{"compound": "Heusler Co2MnGa", "space_group": "Fm-3m", "system": "-1.6% uniaxial deformation along [110]", "experiment": "unstrained Co2MnGa (L21 full Heusler (Cu2MnAl type), Fm-3m): saturation moment per atom 1.012 μB (magnetometry)", "method": "MGGAC", "magnetization M [μ_B/atom]": 1.1}
{"compound": "SmScSi", "space_group": "I4/mmm", "system": "+2.4% biaxial strain in the (100) plane, other dimensions held", "method": "PBEsol", "magnetization M [μ_B/atom]": 2.0}
{"compound": "Cr3MnSe8", "space_group": "R-3m", "method": "r2SCAN+rVV10", "magnetization M [μ_B/atom]": 0.8}
{"compound": "TiAu2", "space_group": "I4/mmm", "system": "+1.5% biaxial strain parallel to (110), zero out-of-plane strain", "method": "SOGGA", "magnetization M [μ_B/atom]": 0.1}
{"compound": "MgMn2Hg2Te5", "space_group": "Cm", "system": "spins alternating (010) planes", "method": "BEEF-vdW", "magnetization M [μ_B/atom]": 0.0}
{"compound": "CuCrTe2", "space_group": "Cm", "method": "PBEsol", "remark": "not the ground state", "magnetization M [μ_B/atom]": 0.0}
{"compound": "Gd2MoO6", "space_group": "I-42m", "system": "pressurized to 12 GPa", "method": "r2SCAN", "magnetization M [μ_B/atom]": 1.6}
{"compound": "MgCrSi4O10", "space_group": "P4/ncc", "method": "HISS", "magnetization M [μ_B/atom]": 0.2}
{"compound": "GdCuSi", "space_group": "P63/mmc", "experiment": "GdCuSi (AlB2 type, P6/mmm): saturation moment per atom 2.3 μB", "method": "PBEsol", "magnetization M [μ_B/atom]": 2.4}
{"compound": "Mg2CuF8", "space_group": "C2/m", "method": "GAM", "magnetization M [μ_B/atom]": 0.1}
{"compound": "HfVSn2S8", "space_group": "P3m1", "system": "+0.5% biaxial strain in the (0001) plane", "method": "MVS", "magnetization M [μ_B/atom]": 0.1}
{"compound": "Fe7Si2O12", "space_group": "C2/c", "method": "rMS-RPBEl", "magnetization M [μ_B/atom]": 1.4}
{"compound": "Nb2Co3Zn2", "space_group": "R-3m", "system": "ferromagnetic", "method": "r2SCAN-L", "magnetization M [μ_B/atom]": 0.1}
{"compound": "NiGaGe2O6", "space_group": "R3", "method": "r2SCAN", "magnetization M [μ_B/atom]": 0.2}
{"compound": "Mn2Fe2PtNi3", "space_group": "C2/m", "method": "PBEsol", "magnetization M [μ_B/atom]": 0.0}
{"compound": "Ba2PtNiO6", "space_group": "Fm-3m", "method": "r2SCAN", "magnetization M [μ_B/atom]": 0.4}
{"compound": "Mn5Mo2", "space_group": "I4/mmm", "method": "HSE06", "magnetization M [μ_B/atom]": 3.0}
{"compound": "CoNi4Cu4In3", "space_group": "P3m1", "system": "pressurized to 3 GPa", "method": "HISS", "magnetization M [μ_B/atom]": 0.2}
{"compound": "Sr2CuMn3P4", "space_group": "P-4m2", "method": "PBEsol", "magnetization M [μ_B/atom]": 0.8}
{"compound": "Re4Fe7RhSi4", "space_group": "P-43m", "method": "r2SCAN", "magnetization M [μ_B/atom]": 0.8}
{"compound": "Ni4Au3", "space_group": "I4/mmm", "method": "r2SCAN", "magnetization M [μ_B/atom]": 0.4}
{"compound": "NaMnPO5", "space_group": "P-1", "system": "+4.5% shear deformation between [001] and [010]", "method": "mBJ", "magnetization M [μ_B/atom]": 0.0}
{"compound": "Mn3Co4Pt", "space_group": "P-4m2", "system": "+3% shear strain between [100] and [001]", "method": "PBEsol", "remark": "doubtful: a reported test of magnetic order or of stability may not show what is said of it", "magnetization M [μ_B/atom]": 0.2}
{"compound": "FeCo3Pt", "space_group": "P21/m", "method": "HSE06", "magnetization M [μ_B/atom]": 1.9}
{"compound": "MnB4 (manganese tetraboride)", "space_group": "Pnnm", "system": "-0.75% uniaxial deformation along [001]", "method": "PBEsol", "magnetization M [μ_B/atom]": 0.1}
{"compound": "RbLiCoSe2", "space_group": "I-4m2", "system": "on the lattice of RbLiCdSe2", "method": "PBEsol", "magnetization M [μ_B/atom]": 0.6}
{"compound": "Ce2CN2O2", "space_group": "P-3m1", "method": "TASK", "magnetization M [μ_B/atom]": 0.3}
{"compound": "LaNiO6I", "space_group": "P312", "method": "PBEsol+SOC", "magnetization M [μ_B/atom]": 0.2}
{"compound": "trippkeite (copper(II) metaarsenite)", "system": "ε_biax = +0.75% in the (110) plane", "experiment": "CuAs2O4 (P42/mbc): net moment 0.15 μB/atom (at 1.85 K, by SQUID magnetometry, on randomly oriented crystals)", "method": "rev-vdW-DF2", "magnetization M [μ_B/atom]": 0.1}
{"compound": "Ca2IrGaO6", "space_group": "C2/m", "method": "r2SCAN+rVV10", "magnetization M [μ_B/atom]": 0.2}
{"compound": "Cr4AgZnTe8", "space_group": "F-43m", "method": "r2SCAN", "magnetization M [μ_B/atom]": 0.8}
{"compound": "FeNiSe", "space_group": "P-3m1", "method": "HSE06+D3(BJ)", "magnetization M [μ_B/atom]": 1.3}